{"compound": "MnWB2", "space_group": "Amm2", "method": "PBEsol", "volume [Å^3/atom]": 9.3}
{"compound": "SiC", "space_group": "P63mc", "system": "+0.8% biaxial strain in the (0001) plane", "lab value": "unstrained SiC (24-layer polytype, R3m): volume = 10.37 Å³/atom (diffraction)", "method": "PBE", "volume [Å^3/atom]": 10.6}
{"compound": "Ir2RuPtSi8", "space_group": "Pmm2", "method": "PBE", "mean density of states in a window of roughly ±0.4 eV centred on EF [states/eV per atom]": 0.381}
{"compound": "InGa2Al3P6", "space_group": "P31m", "method": "HSE06@PBE", "theoretical electronic band gap [eV]": 2.27}
{"compound": "Pb4SnS5", "space_group": "I4/mmm", "method": "PBEsol", "formation energy from the elements [eV atom⁻¹]": -0.54}
{"compound": "Mg3Cd3S5Se", "space_group": "P3m1", "system": "using the Mg3Zn3S5Se cell parameters", "method": "r2SCAN", "⟨dNN⟩ [Å]": 2.391, "average Cd-site bond length (4 nearest neighbors) [Å]": 2.460}
{"compound": "AuBiTe2O8", "space_group": "P2", "system": "at 12 GPa", "method": "HSE06", "remark": "doubtful: the step to a band edge, which was taken from another method's bands, may not hold here", "theoretical electronic band gap [eV]": 0.47}
{"compound": "vanadium diselenide (VSe2)", "system": "ultrathin sheet", "method": "HSEsol", "remark": "doubtful", "largest local magnetic moment (spin contribution) [μB]": 1.378}
{"compound": "ordered ZnTe0.5S0.25Se0.25", "space_group": "C2", "system": "C2 ordering", "method": "PET-OMat-S (machine-learned potential)", "formation energy from the elements [eV atom⁻¹]": -0.58}
{"compound": "MnPtGe", "space_group": "P42/mmc", "method": "MACE-MPA-0 (machine-learned potential)", "formation energy from the elements [eV atom⁻¹]": -0.28}
{"compound": "Y2GeSiO7", "space_group": "Cm", "system": "-0.75% uniaxial strain parallel to [001]", "method": "HSE06@PBE", "theoretical electronic band gap [eV]": 6.16}
{"compound": "LiRhAl2", "space_group": "Fm-3m", "system": "under biaxial strain of +1% in the (001) plane", "method": "PBEsol", "lowest Γ-point phonon frequency excluding acoustic modes (imaginary reported as negative) [cm^-1]": 209.6}
{"compound": "1T-hafnium diselenide", "space_group": "P-3m1", "system": "under biaxial strain of -2% in the (0001) plane", "method": "PBE+D3(BJ)", "total energy per atom referenced to zero strain [meV/atom]": 9.833, "average of the two in-plane principal stresses (tension taken as positive) [GPa]": -2.953}
{"compound": "GaVS2Se2", "space_group": "P-4m2", "system": "-4.5% biaxial strain in the (001) plane", "method": "LDA", "mean density of states in a window of roughly ±0.2 eV centred on EF [states/eV per atom]": 0.461, "electron spin polarization in an energy window around EF [%]": 57.29, "largest local magnetic moment (spin contribution) [μB]": 1.218}
{"compound": "HfSiC2", "space_group": "P63mc", "method": "HSE06@PBE", "theoretical direct band gap [eV]": 1.642}
{"compound": "bismuth sodium titanate (NaBiTi2O6)", "space_group": "P4mm", "system": "under 4 GPa pressure", "method": "SevenNet-0 (machine-learned potential)", "volume [Å^3/atom]": 12.2}
{"compound": "In3AlAs3Bi", "space_group": "Amm2", "method": "r2SCAN+D4", "G_VRH [GPa]": 25.55, "VRH Young's modulus [GPa]": 66.26, "Poisson's ratio (Voigt–Reuss–Hill average)": 0.297, "isotropic aggregate VP [km/s]": 3.913, "vt (polycrystal) [km/s]": 2.104, "elastic Debye temperature θD [K]": 227.8}
{"compound": "Al2InN3", "space_group": "P-3m1", "method": "PBE", "remark": "without LO-TO splitting", "maximum zone-center phonon frequency (no LO-TO splitting) [cm^-1]": 683}
{"compound": "Ge4SeS3", "space_group": "Pm-3m", "method": "LDA", "volume [Å^3/atom]": 19.2}
{"compound": "PbCu2O3", "space_group": "Cmmm", "method": "r2SCAN", "mean density of states in a window of roughly ±0.2 eV centred on EF [states/eV per atom]": 0.323}
{"compound": "FeCo2Ni", "space_group": "P4mm", "method": "revTPSS", "magnetization M [μB/atom]": 1.67}
{"compound": "Ta2VN3", "space_group": "P-3m1", "system": "at 1.5 GPa", "method": "LAK", "theoretical electronic band gap [eV]": 0.00}
{"compound": "Ba2AlVS6", "space_group": "P4/mmm", "method": "PBE", "mass per unit volume [g/cm^3]": 4.140, "⟨dNN⟩ [Å]": 2.563, "cell parameter a [Å]": 4.767, "c-axis length [Å]": 9.621, "average distance from the S site to the atoms in its nearest-neighbour shell [Å]": 2.375}
{"compound": "ZrMoGeSi3", "space_group": "Amm2", "system": "-0.75% uniaxial strain parallel to [100]", "method": "PBEsol", "maximum first-shell Mo–neighbour separation r_max [Å]": 2.749, "average transverse strain [%]": 0.123}